DFT results

Hf5Co4Pd (P4/mmm) | PET-OMat-S (machine-learned potential) | shear modulus (Hill average): 45.71 GPa | Young's modulus (Hill average): 124.1 GPa | elastic constant C11: 200.6 GPa | elastic constant C12: 109.3 GPa | elastic constant C13: 119.3 GPa | elastic constant C33: 211.6 GPa
Ti4In2C (I41/amd) | PET-OMat-S (machine-learned potential) | shear modulus (Hill average): 59.82 GPa | Young's modulus (Hill average): 153.0 GPa | elastic constant C11: 209.3 GPa | elastic constant C12: 85.28 GPa | elastic constant C13: 76.19 GPa | elastic constant C33: 155.8 GPa
MnCo3 (I4/mmm) | MEAM (force field) | shear modulus (Hill average): 72.01 GPa | Young's modulus (Hill average): 191.7 GPa | elastic constant C11: 258.9 GPa | elastic constant C12: 152.1 GPa | elastic constant C13: 155.6 GPa | elastic constant C33: 255.0 GPa
PbGe3Te12 (I4/mmm) | PET-MAD-S 1.6 (machine-learned potential) | shear modulus (Hill average): 16.49 GPa | Young's modulus (Hill average): 44.26 GPa | highest zone-centre vibration of the computed cell: 139.6 cm⁻¹ | Poisson's ratio (Hill average): 0.342
Co2AgCu (R-3m) | EAM (force field) | shear modulus (Hill average): 44.14 GPa | Young's modulus (Hill average): 119.9 GPa | elastic constant C11: 215.4 GPa | elastic constant C12: 109.8 GPa | elastic constant C13: 95.65 GPa | elastic constant C33: 231.9 GPa
BaAl2O4 (C2) | SevenNet-0+D3(BJ) (machine-learned potential) (remark: doubtful: the cell is unstable against strain in DFT) | shear modulus (Hill average): 23.07 GPa | Young's modulus (Hill average): 63.58 GPa | Poisson's ratio (Hill average): 0.378 | longitudinal speed of sound in a polycrystal: 5.408 km/s | transverse speed of sound in a polycrystal: 2.397 km/s | elastic Debye temperature: 326.0 K; vs lab value: BaAl2O4 (P63): Debye temperature 428 K (polycrystal, calorimetric, relaxation calorimetry)
SrMgAgZn (R3m) | PET-MAD-S 1.6 (machine-learned potential) | shear modulus (Hill average): 17.45 GPa | Young's modulus (Hill average): 45.09 GPa | elastic constant C11: 73.54 GPa | elastic constant C12: 34.16 GPa | elastic constant C13: 16.36 GPa | elastic constant C33: 53.81 GPa
LaYSn2Sb2O12 (P31m) | SevenNet-0 (machine-learned potential) | shear modulus (Hill average): 46.04 GPa | Young's modulus (Hill average): 121.3 GPa | highest zone-centre vibration of the computed cell: 630.9 cm⁻¹ | energy of mixing from LaSnSbO6 and YSnSbO6 in the P-31m structure: -0.927 meV/atom | Poisson's ratio (Hill average): 0.317 | longitudinal speed of sound in a polycrystal: 5.453 km/s
K2SnSeTe (P21/m) | PET-OMat-S (machine-learned potential) | shear modulus (Hill average): 4.76 GPa | Young's modulus (Hill average): 12.66 GPa | Poisson's ratio (Hill average): 0.330
Ti2InS (R-3m) | MACE-MPA-0 (machine-learned potential) | shear modulus (Hill average): 42.28 GPa | Young's modulus (Hill average): 110.9 GPa | elastic constant C11: 153.7 GPa | elastic constant C12: 65.52 GPa | elastic constant C13: 69.13 GPa | elastic constant C33: 167.1 GPa
CdHgZn2Se4 (Pm) | Stillinger-Weber (force field) | shear modulus (Hill average): 26.58 GPa | Young's modulus (Hill average): 69.44 GPa | highest zone-centre vibration of the computed cell: 322.3 cm⁻¹ | energy of mixing from HgZnSe2 and CdZnSe2 in the Pmn21 structure: 0.125 meV/atom | Poisson's ratio (Hill average): 0.306 | longitudinal speed of sound in a polycrystal: 3.902 km/s
Na2TlAs (P21/m) | PET-OMat-S (machine-learned potential) | shear modulus (Hill average): 8.34 GPa | Young's modulus (Hill average): 21.59 GPa | Poisson's ratio (Hill average): 0.294 | longitudinal speed of sound in a polycrystal: 2.407 km/s | transverse speed of sound in a polycrystal: 1.300 km/s | elastic Debye temperature: 143.3 K
PtAu5Ag4 (P4/mmm) | EAM (force field) | shear modulus (Hill average): 34.21 GPa | Young's modulus (Hill average): 94.98 GPa | elastic constant C11: 213.1 GPa | elastic constant C12: 101.9 GPa | elastic constant C13: 125.7 GPa | elastic constant C33: 153.2 GPa
Ni3Ag6Sb2 (C2/m) | PET-OMat-S (machine-learned potential) | shear modulus (Hill average): 17.16 GPa | Young's modulus (Hill average): 48.54 GPa | highest zone-centre vibration of the computed cell: 175.3 cm⁻¹ | Poisson's ratio (Hill average): 0.414 | longitudinal speed of sound in a polycrystal: 3.504 km/s | transverse speed of sound in a polycrystal: 1.339 km/s
FePtAu4 (C2/m) | EAM (force field) | shear modulus (Hill average): 40.13 GPa | Young's modulus (Hill average): 112.0 GPa | highest zone-centre vibration of the computed cell: 190.1 cm⁻¹ | Poisson's ratio (Hill average): 0.395 | longitudinal speed of sound in a polycrystal: 3.547 km/s | transverse speed of sound in a polycrystal: 1.475 km/s
MgPrPtIn3 (Pmma) | MACE-MPA-0 (machine-learned potential) | shear modulus (Hill average): 28.45 GPa | Young's modulus (Hill average): 74.95 GPa | highest zone-centre vibration of the computed cell: 319.5 cm⁻¹ | Poisson's ratio (Hill average): 0.318 | longitudinal speed of sound in a polycrystal: 3.576 km/s | transverse speed of sound in a polycrystal: 1.849 km/s
LuSc3H4O4Se4 (Cm) | MACE-MPA-0+D3(BJ) (machine-learned potential) | shear modulus (Hill average): 32.40 GPa | Young's modulus (Hill average): 84.75 GPa | highest zone-centre vibration of the computed cell: 3271 cm⁻¹ | energy of mixing from LuHOSe and ScHOSe in the P21/m structure: 1.678 meV/atom | Poisson's ratio (Hill average): 0.308 | longitudinal speed of sound in a polycrystal: 4.814 km/s
MgZn5S2Se4 (Cm) | PET-OMAD-S (machine-learned potential) | shear modulus (Hill average): 26.15 GPa | Young's modulus (Hill average): 68.94 GPa | Poisson's ratio (Hill average): 0.318 | longitudinal speed of sound in a polycrystal: 4.606 km/s | transverse speed of sound in a polycrystal: 2.377 km/s | elastic Debye temperature: 283.4 K
Ca5MgTe6 (C2/m) | SevenNet-l3i5 (machine-learned potential) | shear modulus (Hill average): 18.43 GPa | Young's modulus (Hill average): 47.19 GPa | highest zone-centre vibration of the computed cell: 203.4 cm⁻¹ | Poisson's ratio (Hill average): 0.280 | longitudinal speed of sound in a polycrystal: 3.742 km/s | transverse speed of sound in a polycrystal: 2.069 km/s
W2IrRh (I4/mmm) | PET-OMat-S (machine-learned potential) | shear modulus (Hill average): 162.0 GPa | Young's modulus (Hill average): 413.7 GPa | elastic constant C11: 430.4 GPa | elastic constant C12: 276.5 GPa | elastic constant C13: 214.8 GPa | elastic constant C33: 508.4 GPa
Ta3NbNi2Si4 (Cm) | MACE-MPA-0 (machine-learned potential) | shear modulus (Hill average): 132.9 GPa | Young's modulus (Hill average): 334.2 GPa | highest zone-centre vibration of the computed cell: 435.9 cm⁻¹ | energy of mixing from Nb2NiSi2 and Ta2NiSi2 in the Immm structure: 1.093 meV/atom | Poisson's ratio (Hill average): 0.257 | longitudinal speed of sound in a polycrystal: 6.296 km/s
Fe4Pt5 (I4/mmm) | PET-OMat-S (machine-learned potential) | shear modulus (Hill average): 70.00 GPa | Young's modulus (Hill average): 187.3 GPa | elastic constant C11: 296.3 GPa | elastic constant C12: 130.6 GPa | elastic constant C13: 158.4 GPa | elastic constant C33: 247.2 GPa
LiTaO2 (P63/mmc) | SevenNet-0 (machine-learned potential) | shear modulus (Hill average): 56.34 GPa | Young's modulus (Hill average): 151.5 GPa | elastic constant C11: 273.2 GPa | elastic constant C12: 171.5 GPa | elastic constant C13: 76.28 GPa | elastic constant C33: 280.4 GPa
SrPdGa4 (Cmcm) | PET-OMat-S (machine-learned potential) | shear modulus (Hill average): 26.03 GPa | Young's modulus (Hill average): 67.30 GPa | highest zone-centre vibration of the computed cell: 210.9 cm⁻¹ | Poisson's ratio (Hill average): 0.293 | longitudinal speed of sound in a polycrystal: 3.720 km/s | transverse speed of sound in a polycrystal: 2.014 km/s